First-principles data

RbVSe2 (Fddd) was studied in r2SCAN+rVV10, where its formation energy from the elements equals -1.14 eV per atom.
Within r2SCAN+U, SrLaVTcO6 (Pc) is found to have a net magnetic moment μ of 0.10 Bohr magnetons per atom.
ScIr3C (Pm-3m) was studied in r2SCAN, where its density equals 15.17 g/cm^3, its formation energy with respect to competing phases equals 330 meV/atom, its energy of cohesion equals 6.87 eV per atom and its density of states at the Fermi level equals 0.36 per eV per atom.
Within PBE, CsCaP (P4/nmm) is found to have a calculated min. direct gap of 1.90 eV.
Cs4InCrCl8 (I4/mmm) was studied in r2SCAN+U, where its net magnetic moment μ equals 0.00 Bohr magnetons per atom.
Ca2UF7 (Immm) was studied in r2SCAN (remark: the magnetic order is undecided), where its largest atomic magnetic moment equals 2.54 μB, its net magnetization equals 0.26 T and its E(lowest non-FM order) − E(FM) equals 0.0 meV per magnetic atom.
rubidium molybdate (Fddd) was studied in r2SCAN, where its net magnetic moment μ equals 0.00 Bohr magnetons per atom.
K2CuP (Cmcm) was studied in r2SCAN, where its formation energy from the elements equals -0.44 eV per atom.
Within HSE06, RhVO4 (P2/c) is found to have a calculated min. direct gap of 1.00 eV.
monoclinic sodium hexafluoroaluminate (ion: Na, by: vacancy) was studied in the learned potential PET-MAD (on structures that it relaxed and DFT didn't), where its ML-potential V_Na hopping barrier E_mig for the easiest percolating pathway equals 0.39 eV and its Em(V_Na) for 3D percolation (MLIP) equals 0.47 eV.
Within r2SCAN, Li6PdBr6Cl2 (I4/mmm) is found to have a formation energy from the elements of -1.52 eV per atom.
Within HSEsol, Tl2HgSnS4 (I-42m) is found to have a formation energy from the elements of -0.38 eV per atom.
TaNbC2 (R-3m) was studied in r2SCAN, where its formation energy from the elements equals -0.67 eV per atom.
YUB8 (Cmmm) was studied in PBE, where its cell volume per atom equals 10.0 Å3/atom.
Within r2SCAN, MoMn4B5 (P-1) is found to have a cell volume per atom of 8.9 Å3/atom.
Within HSE06, NaAg2F6 (P1) is found to have a net magnetic moment μ of 0.11 Bohr magnetons per atom.
YbBrCl (Pnma) was studied in HSE06, where its calculated min. direct gap equals 3.32 eV.
Within PBE, KNaMg2F6 (Fm-3m) is found to have a density of 2.90 g/cm^3, a formation energy with respect to competing phases of 24 meV/atom and an energy of cohesion of 4.41 eV per atom.
In experiments on CH4ON2 (P-421m), the formation enthalpy is -333.4 kJ/mol (298.15 K, oxygen-bomb combustion calorimetry). urea (CH4ON2) (P-421m) was studied in PBE, where its formation energy from the elements equals -0.52 eV per atom.
Within r2SCAN, Os (P63/mmc) is found to have a formation energy from the elements of 0.00 eV per atom.
AcTe2 (P4/nmm) was studied in PBE, where its calculated band gap Eg equals 0.00 eV.
Within r2SCAN, Li2CrMoS4 (P2/m) is found to have a cell volume per atom of 16.2 Å3/atom.
Within r2SCAN, Zr15O2 (P-3) is found to have a formation energy with respect to competing phases of 49 meV/atom and a density of states at the Fermi level of 1.03 per eV per atom.
TiFeCoAl (F-43m) was studied in PBE, where its density equals 6.44 g/cm^3 and its energy of cohesion equals 5.24 eV per atom.